Computed values

compound  symmetry  case  method  remark  result  experiment
O5 Ti2 V1  C2/c  hafnium dopant on a titanium site, 1 in 8  r2SCAN  -  substitution energy -0.78 eV  -
Ga1 Hf6 Sb2  P-62m  lead dopant on an antimony site, 1 in 6  rMS-RPBEl  -  density of states within about 0.4 eV of the Fermi level 0.406 states/eV per atom  -
Au2 In2 Sn1 (010) surface  P2_1/m  7.1 Å film  HISS+SOC  -  work function 4.51 eV  -
Hf1 Pd2 Pt1  I4/mmm  -  PBEsol  -  volume 15.7 Å³ per atom  -
ordered In0.25Al0.75As  P1  -  r2SCAN  doubtful  mean electron mass 0.32 electron masses  -
In1 Sb1 Se3  P3m1  sheet, 3 layers  r²SCAN+D3(BJ)  -  cleavage energy 0.36 J/m²  -
wurtzite manganese telluride (11-20) surface  -  4.4 Å film  HSE06  not the ground state; doubtful: this k-mesh is coarse for a metal  ionization potential 5.52 eV  MnTe (P63mc): ionisation energy 5 eV (film, UPS work function plus XPS valence-band maximum)
Zr5MnSb2  I4/mcm  (100) surface, 11.0 Å film  HSE06  -  calculated band gap 0.00 eV  -
Al2 Cl8 V1  C2/c  neutral chlorine-on-vanadium antisite, 44-atom cell  r2SCAN  -  net spin moment of the cell 8 μB; largest spin moment on one atom 2.423 μB  -
Ag1 Cd2 Ga1 S2 Se2  Pm  germanium dopant on a gallium site, 1 in 4  MGGAC  -  calculated widest gap near the Fermi level 1.407 eV; calculated gap between filled and empty levels 0.000 eV  -
NbCrN  P4/nmm  -  PBEsol  -  energy of formation -0.90 eV per atom  -
Zr3Se2Te4  P-3m1  Sn substituting for Zr (next to 6 Te), 1 in 12  HSE06+D3(BJ)  -  density of states within about 0.4 eV of the Fermi level 0.202 states/eV per atom  -